First-principles data

lambda-CoO2 by r2SCAN+U -> volumetric mass density 4.91 g/cm3
inverse spinel In2CdS4 (Imma) by r²SCAN -> magnetization M 0.00 μ_B/atom
GeS2 (I-43m) by r2SCAN+rVV10 -> atomic volume 29.0 Å³/atom; vs measured: GeS2 (I-42d): volume 22.88 Å³/atom (diffraction)
Hf5CN4 (I4/m), dilute Cu solute by r²SCAN -> ΔH_sol(Cu) 1.35 eV, solution enthalpy ΔH_sol of Cu at the solid solubility limit 1.35 eV, relaxation volume of the Cu solute -0.4 Å3, ΔH_sol(saturation) − ΔH_sol(elemental reference) 0.00 eV
orthorhombic MoTaThO6 (Pna21), gap: HSE06, wavelength: 589, thickness: 500 by r2SCAN+U+rVV10 with independent particles and HSE06's gap, at long wavelengths -> static refractive index in the independent-particle approximation 2.25, long-wavelength birefringence in the independent-particle approximation 0.070
tetragonal Al18AuPtBa5 (P4/nmm) by r²SCAN -> atomic volume 23.1 Å³/atom
Ta2VSnC2S2 (R-3m) by r²SCAN -> magnetization M 0.00 μ_B/atom
triclinic Th6GdPb4LiCl36 (P1) by r2SCAN+rVV10 -> atomic volume 30.4 Å³/atom
CoIn2 (Fddd) by r²SCAN -> atomic volume 18.5 Å³/atom; vs measured: volume 18.46 Å³/atom (diffraction)
tetragonal MoZr4Ge3 (I4/mcm) by LDA -> shear elastic modulus 78 GPa, Young's modulus E 202 GPa
trigonal CsNO2 (P3121) by r²SCAN -> formation enthalpy -0.97 eV/atom; vs measured: CsNO2 (Pm-3m): formation enthalpy -85 kcal/mol (298 K)
cubic Na12K17 (I-43m) by r²SCAN -> formation enthalpy 0.01 eV/atom
cubic ordered Mg0.75Zn0.25O (Pm-3m) by a hybrid's calculation of manganese's light (HSE06 ΔSCF on r2SCAN+U's structure, scaled to measurement) -> luminescence energy of divalent manganese 1.63 eV
orthorhombic Pd3NaO4 (Pmmm) by r²SCAN -> volumetric mass density 7.15 g/cm3, decomposition energy (negative if stable) 12 meV/atom, cohesive energy 3.97 eV/atom, DOS(E_F) 0.24 per eV per atom
hexagonal GaTi4Ge (P-6m2) by revTPSS -> magnetization M 0.00 μ_B/atom
trigonal Au7Ag4Pd (P-3m1) by RPBE (remark: on (0001)) -> potential of zero charge (RPBE) 0.39 V, double-layer capacitance (RPBE) 12.9 μF/cm²
monoclinic MoZrSr2O6 (P21/c) by r²SCAN -> bulk modulus B_0 168 GPa
orthorhombic CuYBaTe3 (Cmcm), (010) surface plane by r²SCAN -> surface energy 0.47 J/m2
Be5TiN4 (R3m) by r²SCAN -> volumetric mass density 3.43 g/cm3, decomposition energy (negative if stable) 93 meV/atom, cohesive energy 5.50 eV/atom
Na3In2V3O12 (Ia-3d) by r²SCAN -> shear elastic modulus 37 GPa, Young's modulus E 96 GPa
Ti2CH (R-3m) by r²SCAN -> volumetric mass density 4.55 g/cm3, cohesive energy 5.60 eV/atom, DOS(E_F) 0.557 per eV per atom
PtSnI6 (R-3), (11-20) surface by r2SCAN+rVV10 -> surface energy 0.18 J/m2
Mn2TiSi (Fm-3m) by r²SCAN -> shear elastic modulus 105 GPa, Young's modulus E 270 GPa
BaCaHfO4 (Cmcm) by a calculation of effective masses (r2SCAN on HSE06's structure, without spin-orbit coupling) -> absolute CBM offset between spin channels 0.00 eV, interband spacing to the next-higher band at the electron band edge 0.14 eV, minimum splitting between the top two valence bands near the VBM 0.00 eV, minimum eigenvalue of the hole effective-mass tensor 0.86 m_e, maximum eigenvalue of the hole effective-mass tensor 33.82 m_e, magnitude of the exchange splitting of the valence band edge 0.00 eV
SrPbPt2O6 (P21/m) by HSE06 -> calculated smallest direct gap 3.34 eV
tetragonal BeHg4Se5 (I-4) by HSEsol -> calculated smallest direct gap 0.57 eV, volumetric mass density 7.87 g/cm3, decomposition energy (negative if stable) 20 meV/atom
cubic Hg2Rh3P (P4132) by PBEsol -> shear elastic modulus 37 GPa, Young's modulus E 104 GPa
orthorhombic CaO3 (Aea2) by r²SCAN -> magnetization M 0.00 μ_B/atom
Ba8O(O2)7 (I4mm) by DD-RSH-CAM with spin-orbit coupling -> calculated DD-RSH-CAM minimum direct gap minus fundamental gap 0.06 eV
trigonal Mg5Sc10B12F3 (P31m) by r²SCAN -> atomic volume 13.8 Å³/atom
monoclinic VTiO4 (P21/m) by HSE06 -> calculated smallest direct gap 2.70 eV
trigonal ordered WTe1.5Se0.5 (P3m1) by r2SCAN+rVV10 -> volumetric mass density 9.44 g/cm3, cohesive energy 4.69 eV/atom